First-principles data

According to DFT-r2SCAN, an Ag dopant on an Au site (Ag_Au) in hexagonal AuHf2N (space group P6_3/mmc, no. 194) (1 in 8) has a N(E) within ~0.4 eV of EF of 0.424 states/eV per atom.

According to r2SCAN+rVV10, a neutral missing C atom (V_C) (site 4 of 5) in triclinic MgC5P2H16O9Cl2 (space group P-1, no. 2) (70-atom cell) has a computed largest gap near EF of 5.094 eV and a computed occupied-unoccupied gap of 5.094 eV.

At the PET-OMat-S (machine-learned potential) level, a Sn dopant on an Ir site (Sn_Ir) in A15 IrV3 (1 in 8) shows an energy of substitution of 2.00 eV.

At the rVV10 level, a neutral missing Pd atom (V_Pd) in trigonal Pd2MnO6 (space group P-31m, no. 162) (27-atom cell, from the pure elements) shows an E_form of 3.32 eV.

According to DFT-r2SCAN, an In dopant on a Ge site (In_Ge) in rhombohedral MnK2GeF6 (space group R-3, no. 148) (1 in 4) has a computed largest gap near EF of 1.359 eV and a computed occupied-unoccupied gap of 0.646 eV.

At the DFT (LDA) level, a sheet of HfS2 (space group R-3m) (2 layers) shows an effective mass of electrons of 0.41 m_0.

At the DFT-HSE06 level, the (100) surface of tetragonal Pb2SeTe (space group I4_1/amd, no. 141) (12.6 Å film) shows a computed Eg of 1.40 eV. In experiments on bulk PbSe0.5Te0.5 (alloy, Fm-3m), the band gap is 0.3 eV (300 K, optical gap).

At the BLYP level, the (010) surface of orthorhombic Al2AuTi3 (space group Cmmm, no. 65) (17.6 Å film) shows a computed Eg of 0.00 eV.

According to DFT-HSE06, a neutral P antisite on the Zn site (P_Zn) in tetragonal ZnPd5P (space group P4/mmm, no. 123) (28-atom cell, from the pure elements) (remark: doubtful: it includes the strain energy of another functional's geometry) has an E_form of 0.45 eV.

At the DFT-PBEsol level, the (110) surface of Ir2Co3 (space group I4/mmm) (5.6 Å film) shows a surface energy σ of 3.10 J m⁻².

According to HSEsol, CaSnO3 (space group R-3) has a computed largest gap near EF of 4.691 eV and a computed occupied-unoccupied gap of 4.691 eV. Experimentally, CaSnO3 (R-3) has a band gap of 4.4 eV (powder, optical absorption).

At the EV93 level, the (110) surface of orthorhombic Pt3PdGe2 (space group Pmc2_1, no. 26) (9.9 Å film) shows a N(E) within ~0.2 eV of EF of 0.359 states/eV per atom.

At the MACE-MPA-0 (machine-learned potential) level, orthorhombic Mn3ZrHfGe4 (space group Fmm2, no. 42) shows an average volume per atom of 15.6 Å3/atom.

At the DFT-HSE06 level, monoclinic FeAsTe (space group P2_1/c, no. 14) shows an a of 6.150 Å, a cell parameter along the b axis of 6.105 Å, a c-axis lattice parameter of 6.175 Å, a density of 8.136 g/cm3, an avg. NN distance rNN of 2.391 Å and an angle between the a and c axes of the conventional cell of 114.5 °. Experimentally, it has a density of 7.98 g/cm³ (arsenopyrite type, 298 K, X-ray density).

According to DFT-PBEsol, tetragonal TaKN2 (space group I-42d, no. 122) has a single-crystal elastic constant C13 of 40.70 GPa, a single-crystal elastic constant C33 of 77.52 GPa, a single-crystal elastic constant C44 of 26.96 GPa, a Hill-averaged Poisson ratio of 0.285, a polycrystalline longitudinal sound velocity of 4.095 km/s and a polycrystalline transverse sound velocity of 2.247 km/s.

According to DFT (LDA), a Ca dopant on an Ag site (Ca_Ag) in trigonal silver aluminum sulfide (AgAlS2) (space group P3m1, no. 156) (25% Ca) has a computed largest gap near EF of 1.776 eV and a computed occupied-unoccupied gap of 0.000 eV. In the lab, undoped AgAlS2 (I-42d) shows a band gap of 3.13 eV (single crystal, room-temperature gap).